Calculated properties

## MoCu2O4 in P-1, temperature: 300
Boltzmann equation in the hybrid HSE06 results
remark: relaxed again to a b axis 7% longer than its try's
average lattice thermal conductivity at 300 K from the Boltzmann transport equation (HSE06): 1.02 W/m-K
smallest principal value of the HSE06 BTE lattice thermal conductivity tensor at 300 K: 0.51 W/m-K
κph anisotropy ratio (max/min, 300 K, HSE06-BTE): 2.80
mean relative phonon linewidth at 300 K (HSE06): 6.0 %
relative coherence contribution to the lattice thermal conductivity at 300 K (HSE06): 40 %

## Mn5NiN5 in C2/m
r²SCAN results
total magnetic moment per atom: 0.28 Bohr magnetons per atom

## HgK2SiO4 in I-4
r²SCAN results
remark: with spin-orbit coupling
signed distance to the hull of all other phases (positive above): 41 meV per atom

## copper antimony ditelluride in Pnma, temperature: 600, carriers: holes, doping: 19
r²SCAN results
p-type power factor anisotropy at 600 K (AMSET, best-axis peak over worst-axis value at the same doping): 4.7
peak p-type ZT at 600 K with an assumed lattice thermal conductivity: 0.62
deformation potential constant for holes: 1.5 eV
high-frequency dielectric constant ε∞ used in the AMSET calculation: 20.1

## SnGe2O6 in P321
r²SCAN results
modulus of elasticity in shear: 126 GPa
tensile modulus: 321 GPa

## ordered Hf0.5Ti0.5N in P63/mmc
r²SCAN results
ρ_calc: 9.88 g/cm3
signed distance to the hull of all other phases (positive above): 51 meV per atom
cohesive energy: 7.03 eV per atom
density of states at the Fermi energy: 0.03 per eV per atom

## Ga13O2N11 in I-4m2
GGA-PBEsol results
modulus of elasticity in shear: 78 GPa
tensile modulus: 203 GPa

## P-phase sodium niobium oxide in Pbcm
r²SCAN results
total magnetic moment per atom: 0.00 Bohr magnetons per atom

## Mg11Sc in P-62m, NM calculation
r²SCAN results
calculated band gap: 0.00 eV

## PtSr2P2 in Immm
r2SCAN+rVV10 results
ρ_calc: 6.31 g/cm3
cohesive energy: 4.63 eV per atom
density of states at the Fermi energy: 0.049 per eV per atom

## Ta5Ti3Ca6N14 in P-3m1
r²SCAN results
transparency bandwidth above the lowest plasmon energy: 0.00 eV
width of the hyperbolic energy window: 0.00 eV
chroma: 16
CIELAB lightness: 52
a* (+ red, − green): -6
b* color value (+ yellow, − blue): -15

## Zr2Nb12N in P4mm, spin-orbit: if heavy
r2SCAN with the coupling to phonons results
Sommerfeld coefficient γ (r2SCAN, SOC-corrected where applicable): 101.24 mJ/(mol K²)

## YCu2 in Imma
GGA-PBEsol results
average volume per atom: 17.1 A^3/atom
observed: volume 18.07 Å³/atom (diffraction)

## GaPSe4 in P-42c
strained cells' levels (r2SCAN, without spin-orbit coupling) results
CBM deformation potential E_def: 2.1 eV

## dicalcium plumbide in Pnma, temperature: 600, carriers: electrons, doping: 19
r²SCAN results
high-frequency dielectric constant ε∞ used in the AMSET calculation: 15.8
DC dielectric constant specified in the AMSET settings: 25.5
polar phonon effective energy ħω_eff: 17 meV
longitudinal elastic modulus (AMSET input): 55 GPa

## CrNi in P4/mmm
r²SCAN results
calculated band gap: 0.00 eV

## disodium trisulfide in Cm
r2SCAN+rVV10 results
total magnetic moment per atom: 0.00 Bohr magnetons per atom

## V2TiCr2O10 in Pc
Boltzmann equation in r2SCAN+U results
remark: without scattering by spins
κL,max/κL,min at 300 K from the r²SCAN+U phonon BTE: 1.15
minimum over directions of the lattice thermal conductivity κl at 300 K from Boltzmann transport using r2SCAN with a Hubbard U correction: 7.56 W/m-K
r2SCAN+U direction-averaged lattice thermal conductivity κL at 300 K: 8.00 W/m-K

## magnesium silicon nitride in Pna21
r²SCAN results
electronic dielectric constant: 4.06
minimum optical phonon frequency at q = 0: 141 1/cm
highest Γ-point phonon frequency including LO–TO splitting: 1046 1/cm

## (110)-oriented CuScSi2As4 surface in I-4
r²SCAN results
E_surf: 0.72 J m-2

## Al3La4O10 in I4/mmm
r²SCAN results
average volume per atom: 11.6 A^3/atom

## IrY2O6 in P21/c, temperature: 300, grain: 50
Boltzmann equation in r2SCAN results
remark: without scattering by spins
directionally averaged lattice thermal conductivity κL at 300 K from the r2SCAN phonon BTE: 3.73 W/m-K
smallest eigenvalue of the κL tensor at 300 K (r2SCAN-BTE): 2.33 W/m-K
lattice thermal conductivity anisotropy ratio κ_max/κ_min at 300 K (BTE, r2SCAN): 2.07
r2SCAN orientationally averaged lattice thermal conductivity κ_lat for 50 nm grains at 300 K: 2.2 W/m-K

## La2SrC6 in P21
Boltzmann equation in r2SCAN results
r2SCAN BTE coherent share of κ_lat at 300 K: 8.24 %
lattice thermal conductivity anisotropy ratio κ_max/κ_min at 300 K (BTE, r2SCAN): 1.21
smallest eigenvalue of the κL tensor at 300 K (r2SCAN-BTE): 2.77 W/m-K
mean fractional phonon linewidth at T = 300 K from r²SCAN Boltzmann transport calculations: 2.60 %
directionally averaged lattice thermal conductivity κL at 300 K from the r2SCAN phonon BTE: 3.01 W/m-K

## VTaN in P4/nmm
r2SCAN, from the Fermi surface results
mean free-carrier plasma frequency ωpl: 5.15 eV